Within rVV10+U, BeCd2ZnTe4 [R3m] is found to have a hole effective mass mh* harmonically averaged over directions of 0.200 m_e.
Within DFT-r2SCAN, RbZnScBr6 [P312] is found to have a static dielectric constant of 8.2.
As measured, LuNiSb (F-43m) has a thermal conductivity of 5.9 W/(m K) (polycrystal, 300 K, less the electrons' part, laser flash). Within DFT-r2SCAN, MgAgAs-type LuNiSb is found to have a lattice thermal conductivity at 300 K, averaged over x, y and z of 11.15 W m⁻¹ K⁻¹ and a mean phonon thermal conductivity κph at 300 K, excluding phonon-isotope scattering of 11.40 W m⁻¹ K⁻¹.
Measurements on YScO3 (amorphous) find a static permittivity of 17 (film). Within DFT-PBEsol, YScO3 [Pnma] is found to have a static dielectric constant of 27.4.
Ga3PSb2 [Imm2] was studied in DFT-PBEsol (remark: without LO-TO splitting), where its highest Γ-point phonon frequency equals 347 cm⁻¹.
Within DFT (LDA), Hf3TiIn [Imm2] (uniaxial strain ε = +2% along [100]) is found to have an average volume per atom of 19.8 Å3/atom.
Ag3CuAl4 [P4/mmm] was studied in MACE-MPA-0 (machine-learned potential) (remark: without LO-TO splitting), where its highest Γ-point phonon frequency equals 228 cm⁻¹.
GaAsO4 [I4_1/amd] was studied in DD-r2SCANH, where its calculated band-gap energy equals 4.98 eV.
Hf4CB3 [Pm-3m] was studied in DFT-PBEsol, where its softest optical mode frequency at q = 0 (negative if unstable) equals 129.8 cm⁻¹, its e-ph coupling constant equals 0.346 and its electron mean free path λ (300 K) equals 11.20 nm.
YNiSi [P4/nmm] was studied in DFT-PBEsol (remark: without LO-TO splitting), where its highest Γ-point phonon frequency equals 335 cm⁻¹.
Sc5Nb2O12 [C2/m] was studied in MACE-MPA-0 (machine-learned potential), where its softest optical mode frequency at q = 0 (negative if unstable) equals 101.2 cm⁻¹.
SiSn [P-6m2] (pressurized to 1 GPa) was studied in DFT-r2SCAN, where its lattice constant a equals 4.211 Å, its lattice constant c equals 6.959 Å, its ρ equals 4.563 g/cm3, its mean nearest-neighbor separation equals 2.474 Å, its shortest center-to-vertex distance in the Sn coordination polyhedron equals 2.589 Å and its largest Sn–ligand distance in the first coordination shell equals 2.822 Å.